Calculated properties

| Compound | Symmetry | System | observed | Theory | Remark | Volume [Å³ per atom] |
|---|---|---|---|---|---|---|
| KIn2Cu3P2 | R-3m | - | - | DFT-PBEsol | - | 19.3 |
| MgSnF₆ | Fm3̄m | - | - | DFT-r2SCAN | - | 15.3 |
| CdZn3Hg2S5Se | Cm | +1.2% biaxial strain in the (001) plane | - | DFT-r2SCAN | - | 23.3 |
| BaCaCu | P4/nmm | - | - | DFT-PBEsol | - | 31.6 |
| SiGe | Fmmm | under biaxial strain of -1.5% in the (001) plane | - | DFT-r2SCAN | - | 22.1 |
| InP | - | under biaxial strain of -0.75% in the (110) plane | unstrained InP (F-43m): volume = 25.41 Å³/atom (diffraction) | DFT (LDA) | - | 24.9 |
| Y3InN | Pm-3m | - | - | BEEF-vdW | - | 22.5 |
| CsAgCaTe₂ | I4̄m2 | - | - | PET-OMat-S+D3(BJ) (machine-learned potential) | - | 35.6 |
| ScHf4Cu | P4/mmm | - | - | rVV10 | - | 21.1 |
| SnHg₅Se₅Te | P3m1 | - | - | DFT-PBEsol | - | 24.0 |
| Ta₂WMoP₄ | Pmm2 | - | - | DFT-r2SCAN | - | 15.1 |
| Y₂O | Fddd | - | - | DFT-r2SCAN | - | 20.2 |
| In₂GaAsBi₂ | Imm2 | - | - | DFT-r2SCAN | - | 32.7 |
| Fe₆Al₃VSi₂ | Cmmm | - | - | MACE-MPA-0 (machine-learned potential) | - | 11.2 |
| Hf4S3Se2Te3 | P3m1 | - | - | rVV10 | - | 26.4 |
| GaAsO₄ | C222₁ | - | GaAsO4 (P3121): volume = 13.63 Å³/atom (293 K, diffraction) | DFT-r2SCAN | - | 14.8 |
| InLuZn | P6̄2m | - | - | DFT-HSE06 | - | 21.6 |
| VFe4AlSi2 | R-3m | -0.75% biaxial strain in the (10-10) plane | - | r2SCAN+rVV10 | - | 10.5 |
| B2 RuGa | Pm3̄m | - | volume = 13.64 Å³/atom (diffraction) | PET-OMAD-S (machine-learned potential) | - | 13.3 |
| Hf₂TaTiN₂ | Amm2 | - | - | PET-MAD-S 1.6 (machine-learned potential) | - | 14.0 |
| Pt4Se3S | I-42m | - | - | DFT-r2SCAN | - | 20.9 |
| Hf₃PtSe₈ | P3̄m1 | under biaxial strain of -1.6% in the (0001) plane | - | rVV10 | - | 24.5 |
| matlockite-type BiOBr | - | - | volume = 20.64 Å³/atom (diffraction) | MACE-MPA-0 (machine-learned potential) | doubtful: it relaxed to a cell whose proportions differ from the given one's by over 8% | 23.9 |
| Ga₃Pt₂ | P3̄m1 | - | volume = 15.95 Å³/atom (diffraction) | MS-B86bl | - | 16.3 |